Simulation summary

Crystal	Symmetry	System	Method	Remark	Result	observed
TlCu2InCl6	R-3	-	G0W0+BSE	-	E_B of the lowest-lying direct exciton 0.701 eV; photon energy of the first optically allowed exciton resonance 2.899 eV; n(589 nm) with excitonic effects 1.952	-
NbTiMoS6	P3m1	-	r²SCAN+D3(BJ)	-	ΔH_f -1.24 eV atom⁻¹	-
Ba2CuNiGe6	Amm2	on the lattice of Ba2CuAgGe6	DFT-r2SCAN	-	softest optical mode frequency at q = 0 (negative if unstable) 71.14 cm^-1	-
Ba₂ZnF₆	#164	uniaxial strain ∥ [0001]: +0.75%	DFT-r2SCAN	-	energy relative to the unstrained structure 0.214 meV per atom; uniaxial stress σ (positive in tension) 0.632 GPa	-
Li2TaNb5O16	P1	-	DFT-r2SCAN	without LO-TO splitting	highest Γ-point phonon frequency 894 cm^-1	-
zincblende cadmium(II) sulfide	#216	+2.4% strain along the [111] axis, no transverse cell relaxation	DD-r²SCANH	-	calculated min. direct gap 2.509 eV	unstrained CdS (sphalerite, F-43m): band gap 2.4 eV
Ag₃Cu	#139	-	DFT-HSE06	-	mean density of states in a window of roughly ±0.2 eV centred on E_F 0.236 states/eV per atom; average band velocity magnitude at E_F 15.01 10⁵ m/s	-
cubic barium metastannate	#221	-	N12	-	volume 13.9 A^3/atom	volume 13.87 Å³/atom (diffraction)
MgY₃O	#47	-	DFT-PBEsol	without LO-TO splitting	highest Γ-point phonon frequency 372 cm^-1	-
In₃Ga₂Al₂P₇	#119	-	DFT-r2SCAN	-	density ρ 3.965 g/cm^3; avg. NN distance r_NN 2.426 angstrom; lattice parameter along the a axis 3.990 angstrom; c-axis length 39.70 angstrom; average P-site bond length (4 nearest neighbors) 2.450 angstrom	-
InAlTe₃	#9	-	DFT (LDA)	-	softest optical mode frequency at q = 0 (negative if unstable) 37.45 cm^-1	-
Al5AsSb4	I-4	at 1 GPa	GW (G0W0@HSE06)	-	calculated energy gap 1.88 eV	-
Fe3CoSn8	P422	-	HSEsol	doubtful: the cell isn't fully relaxed	magnetization M 0.07 μB/atom	-
CaMg3Se4	Cm	-2.4% uniaxial strain along [010]	DFT-PBEsol	-	static k value 7.3	-
KCdSbCl₆	#149	-2% (0001) biaxial strain	DFT-PBEsol	-	calculated energy gap 3.41 eV	-
rutile-type iridium(IV) oxide	-	[100]–[001] shear strain: +1.12%	DFT-PBEsol	-	softest optical mode frequency at q = 0 (negative if unstable) 177.1 cm^-1	-
ordered Mg₀.₇₅Zn₀.₂₅O	#129	-2.25% (001) biaxial strain	DFT-r2SCAN	-	strain perpendicular to the (001) plane 1.786 %	-
Ca2CdSbBi	Cmc21	-	PBEsol+D3(BJ)	doubtful: it includes the strain energy of another functional's geometry	ΔH_f -0.75 eV atom⁻¹	-
ScOBr (scandium oxide bromide)	#129	-	DFT-r2SCAN	-	volume 18.7 A^3/atom	ScOBr (Pmmn): volume 20.36 Å³/atom (293 K, diffraction)
CrIr2	C2/m	-	PBEsol+DMFT	-	calculated energy gap 0.00 eV	-
Au₂GeO₃	#9	-	DFT-r2SCAN	doubtful	hole effective mass (harmonic mean over directions) 2.362 m_0	-
Pd3MgCu2	P-3m1	-	DFT-HSE06	-	calculated energy gap 0.00 eV	-
CdHfN₂	#122	-	DFT-PBEsol	-	m_e* 0.46 m_0	-
Hf₆PtAl₂	#189	-	vdW-DF-cx	-	volume 19.9 A^3/atom	-